DFT results

C15 TiCo2 (Fd-3m, No. 227), Ge_{Ti} defect, 12.5% Ge by GGA-PBEsol => DOS within ~0.4 eV of EF 1.391 states/eV per atom, spin polarisation near the Fermi level -6.12 %, total spin moment per cell 1.994 μ_B, maximum site-projected spin moment 0.202 μ_B
monoclinic IrSnSe (P21/c, No. 14), In_{Sn} defect, 1 in 12 by SG4 (remark: doubtful: it includes the strain energy of another functional's geometry) => substitution energy 0.9 eV
orthorhombic IrGe (Pnma, No. 62), (100) face, 11.1 Å film by GGA-PBEsol => surface energy γ 2.3 J m⁻²
cubic NbSeI (F-43m, No. 216) by GGA-PBEsol => volume per atom 25 Å^3/atom [experiment: volume = 26.11 Å³/atom (diffraction)]
tetragonal vanadium mononitride (I41md, No. 109), (110) face, 5.6 Å film by r²SCAN => surface energy γ 3.3 J m⁻²
LaRhGa3 (I4mm), (100) surface, 8.6 Å film by r²SCAN => average nearest-neighbor distance 2.611 Å, distance between the top and bottom atomic planes of the slab 6.830 Å, shortest interatomic contact 2.455 Å
monoclinic Ba2PtPd (P21/m, No. 11), (100) face, 11.4 Å film by r²SCAN => surface energy γ 0.6 J m⁻²
CoCu6Al3 (P3m1), Li substituting for Cu (site 5 of 6), 4.17% Li by GGA-PBEsol => DOS within ~0.4 eV of EF 0.445 states/eV per atom, spin polarisation near the Fermi level -23.70 %, total spin moment per cell 3.959 μ_B, maximum site-projected spin moment 1.025 μ_B
UH2O4 (Cmce), Pu substituting for U, 1 in 8 by r²SCAN (remark: doubtful: it includes the strain energy of another functional's geometry) => substitution energy 2.0 eV
trigonal Sb2Se (P-3m1, No. 164) by LDA => calculated E_gap (HOMO-LUMO) 0.000 eV
monoclinic N2H3I3 (P21/m, No. 11), Va_{H}× defect (site 1 of 2), 32-atom cell by HISS => calculated maximum gap around the Fermi energy 1.591 eV, calculated E_gap (HOMO-LUMO) 1.591 eV, total spin moment per cell 1 μ_B, maximum site-projected spin moment 0.653 μ_B
KSnH (P21/m), (010) surface, 13.7 Å film by HLE16 => E_vac − E_CBM 2.8 eV
hexagonal Sc5Ge3 (P63/mcm, No. 193) by HSEsol => DOS within ~0.4 eV of EF 0.414 states/eV per atom
trigonal HfSn4Se10 (P-3m1, No. 164), I_{Se} defect (site 3 of 5), 1 in 30 by r2SCAN+D3(BJ) => cell parameter a 3.822 Å, c lattice constant 31.49 Å, average distance from the dopant site to its 3 nearest neighbors 3.061 Å, relative variation of the volume per atom 1.708 %
monoclinic Sc3Ta2NbC6 (C2/m, No. 12), (010) face, 9.5 Å film by r²SCAN => DOS within ~0.2 eV of EF 0.168 states/eV per atom
monoclinic SnTiNb2S8 (C2, No. 5), freestanding sheet, 1 layer by BEEF-vdW => ΔEf -0.9 eV per atom
orthorhombic WMo11 (Immm, No. 71) by r²SCAN => cell parameter a 4.460 Å, length of lattice vector b 6.305 Å, c lattice constant 13.37 Å
Mg2Mo3O8 (P63mc) by GGA-PBEsol (remark: doubtful: the cell's symmetry or starting geometry may have kept it from a lower structure) => cell parameter a 5.741 Å, c lattice constant 10.34 Å [experiment: a = 5.763, c = 9.877 Å (293 K, diffraction)]
orthorhombic Ir5RhAl6 (Cmmm, No. 65) by BLYP (remark: doubtful: it includes the strain energy of another functional's geometry) => ΔEf -0.9 eV per atom
Ti4N2PSb (P-6m2), O substituting for P, 1 in 4 by HISS => DOS within ~0.4 eV of EF 0.397 states/eV per atom
tetragonal Ag12InSn3 (P4/mmm, No. 123), Va_{Sn}× defect (site 1 of 2), 32-atom cell by TM (remark: doubtful) => DOS within ~0.4 eV of EF 0.332 states/eV per atom
Mg2AgAlS4 (I-42m), (100) surface, 14.2 Å film by r²SCAN => calculated minimum direct band gap 2.115 eV
hexagonal Y3PtAl3Ge2 (P-62m, No. 189) by HISS+SOC => DOS within ~0.2 eV of EF 0.341 states/eV per atom
tetragonal LaCoC (P42/mmc, No. 131), C_{Co}× defect, 24-atom cell by BEEF-vdW => DOS within ~0.4 eV of EF 0.541 states/eV per atom, spin polarisation near the Fermi level -14.00 %, total spin moment per cell 1.116 μ_B, maximum site-projected spin moment 1.098 μ_B
IrO2 (Pa-3), P substituting for O, 1 in 16 by GGA-PBEsol => substitution energy 1.8 eV
4H-carborundum, Pb_{Si} defect (site 1 of 2), 1 in 36 by LDA (remark: doubtful: it includes the strain energy of another functional's geometry) => substitution energy 4.7 eV
La4Ag3Sn (I4/mmm), (100) surface, 13.5 Å film by r2SCAN+SOC => DOS within ~0.2 eV of EF 1.012 states/eV per atom
tetragonal BeCN2 (I-4m2, No. 119), (100) face, 14.8 Å film by LDA => E_vac − E_CBM 2.4 eV
tetragonal MnCo5 (P4/mmm, No. 123), (110) face, 5.2 Å film by HSE => calculated E_gap 0.0 eV
hexagonal Hf3Co2Au3 (P-62m, No. 189), Li_{Au} defect, 1 in 9 by HSE (remark: doubtful: it includes the strain energy of another functional's geometry) => substitution energy 0.8 eV
ScRh2Pt2In3 (Cm) by PET-OMat-S (machine-learned potential) => volume per atom 17 Å^3/atom
tetragonal ZrTa2Si2 (P4/mbm, No. 127) by r2SCAN+D3(BJ)-ATM+SOC (remark: doubtful: it includes the strain energy of another functional's geometry) => ΔEf -0.7 eV per atom